Calculated properties

- HfZr6TiN8 (space group P2/m), under uniaxial strain of -3% in the [010] direction: r²SCAN longest N–neighbour distance in the first coordination sphere 2.333 Å, average Poisson strain 0.800 %
- zinc-blende AlP (space group F-43m): GFN1-xTB (tight binding) empirically estimated Vickers hardness 5.742 GPa, polycrystalline longitudinal sound velocity 7.349 km s⁻¹, transverse sound velocity vt of the polycrystalline aggregate 4.122 km s⁻¹, elastic-constant Debye temperature TD 491.1 K; vs measured: Knoop hardness = 500 kgf/mm² (zincblende), Debye temperature = 687 K (300 K)
- W4Mo3 (space group Fmmm): PET-OMat-S (machine-learned potential) average volume per atom 16.0 Å3/atom
- ZrTiI8 (space group C2): LDA theoretical band gap 0.88 eV
- 4H-silicon carbide: LDA (remark: doubtful: it includes the strain energy of another functional's geometry) energy per atom referenced to the R3m structure -596.1 meV atom⁻¹
- Fe3PdN (space group Pm-3m), +2.4% biaxial strain in the (001) plane, other dimensions held: GGA-PBE near-Fermi-level density of states (DOS, window half-width ≈ 0.2 eV) 0.858 states/eV per atom, degree of spin polarisation around EF -73.41 %, highest spin magnetic moment among all atomic sites 2.717 μ_B, direction-averaged in-plane stress σip (positive for tension) 9.244 GPa
- Sn2CGe (space group P3m1): GGA-PBEsol mass density 6.153 g/cm³, average distance from each atom to its closest neighbor 2.340 Å, a 3.908 Å, c 13.14 Å, mean radius of the first coordination shell around the tin site 2.382 Å
- SnSi3O8 (space group P3m1): revPBE+D3(BJ) (remark: doubtful: it includes the strain energy of another functional's geometry) formation energy per atom -1.94 eV atom⁻¹
- La2YAl3O9 (space group P4/mmm), +0.75% biaxial strain in the (001) plane: r²SCAN (001) out-of-plane strain -0.529 %
- rock-salt scandium mononitride, -3% (001) biaxial strain, out-of-plane dimension fixed: PET-OMat-S (machine-learned potential) (remark: without LO-TO splitting) highest Γ-point phonon frequency 370 cm^-1; vs measured: ScN (Fm-3m): highest zone-centre phonon = 340.7 cm⁻¹ (film, spectroscopic ellipsometry)
- CaRhO3 (space group Cmcm): LAK magnetization M 0.20 Bohr magnetons per atom
- WMoS2Se2 (space group P-6m2), under biaxial strain of -1.5% in the (0001) plane: PBE+D3(BJ) (0001) out-of-plane strain 0.546 %